Task: estimate the PBEsol result for Pt at the In position (PtIn) in 3R-silver indium oxide (sublattice concentration 1/7).
Answer: computed largest spacing between adjacent energy levels near the Fermi level 0.225 eV and computed HOMO-LUMO gap 0.000 eV
Experimentally, undoped AgInO2 (R-3m) has an optical gap of 1.9 eV (optical onset).

Q: What does r2SCAN+D3(BJ) give for a neutral Li interstitial (Liᵢ) in Ge₄O₁₂TiZr [C2] (36-atom supercell)?
A: The computed largest spacing between adjacent energy levels near the Fermi level is 3.775 eV and the computed HOMO-LUMO gap is 0.095 eV.

Q: What does PBEsol give for As at the S position (AsS) (next to 4 Zn) in MgS₃Zn₂ [P31m] (sublattice concentration 1/18) (remark: doubtful: the moment doesn't fit the electron count, so bands are partly filled on this k-mesh)?
A: The computed largest spacing between adjacent energy levels near the Fermi level is 1.885 eV and the computed HOMO-LUMO gap is 0.000 eV.

Q: What does HSE06 give for a neutral Sb vacancy in Zr3Ni4Sb2As2 [Fmm2] (33-atom cell)?
A: The computed largest spacing between adjacent energy levels near the Fermi level is 0.244 eV and the computed HOMO-LUMO gap is 0.000 eV.

Task: estimate the TASK result for MgPb4S5 [C2/m].
Answer: computed largest spacing between adjacent energy levels near the Fermi level 1.332 eV and computed HOMO-LUMO gap 1.332 eV

Task: estimate the HSE06 result for Co at the Ni position (CoNi) in Ba₃NiO₄ [R3̄c] (sublattice concentration 1/4) (remark: doubtful).
Answer: computed largest spacing between adjacent energy levels near the Fermi level 2.764 eV

Q: What does HSE03 give for a neutral vacant O site (Va_O) (site 2 of 2) in O₆Ti₂V [P4₂/mnm] (36-atom supercell) (remark: doubtful)?
A: The computed largest spacing between adjacent energy levels near the Fermi level is 0.884 eV.

Q: What does DD-RSH-CAM give for Sc at the Sr position (ScSr) (8-fold site) in strontium hafnium oxide (SrHfO₃) [Cmcm] (sublattice concentration 1/8)?
A: The computed largest spacing between adjacent energy levels near the Fermi level is 4.690 eV, the computed HOMO-LUMO gap is 2.164 eV, the net spin magnetic moment per cell is 1 Bohr magnetons and the largest local spin magnetic moment μ_spin is 0.788 Bohr magnetons.
Experimentally, undoped SrHfO3 (cubic perovskite, Pm-3m) has a band gap of 6.1 eV.

Task: estimate the HSE06 result for Mo at the Mg position (MoMg) in wolframite-type magnesium wolframate [P2/c] (sublattice concentration 1/4).
Answer: computed largest spacing between adjacent energy levels near the Fermi level 2.144 eV, computed HOMO-LUMO gap 0.752 eV and net spin magnetic moment per cell 4 Bohr magnetons
In experiments on undoped MgWO4 (wolframite, monoclinic, P2/c), the band gap is 4.06 eV.

Q: What does LDA give for Ba2MgB2O6 [R-3m]?
A: The computed largest spacing between adjacent energy levels near the Fermi level is 4.692 eV and the computed HOMO-LUMO gap is 4.692 eV.

Q: What does r2SCAN give for Al at the Nb position (AlNb) in fergusonite yttrium orthoniobate [C2/c] (sublattice concentration 1/4)?
A: The computed largest spacing between adjacent energy levels near the Fermi level is 3.329 eV and the computed HOMO-LUMO gap is 0.544 eV.
In experiments on undoped YNbO4 (monoclinic fergusonite, C2/c), the band gap is 4.56 eV (powder, 300 K, diffuse reflectance).

Q: What does HSE03 give for a neutral vacant Al site (VAl) in AlCa₂GeP [P2₁/m] (30-atom supercell)?
A: The computed largest spacing between adjacent energy levels near the Fermi level is 0.356 eV and the computed HOMO-LUMO gap is 0.000 eV.